How well do first-principles methods describe K2SrCr2O8 (R-3m)?

Lattice constant c: calculated: DFT-r2SCAN 21.05 Å; DFT-HSE06 21.11 Å | measured: 21.027 Å (298 K, powder X-ray diffraction)
Lattice constant a: calculated: DFT-r2SCAN 5.641 Å; DFT-HSE06 5.702 Å | measured: 5.678 Å (298 K, powder X-ray diffraction)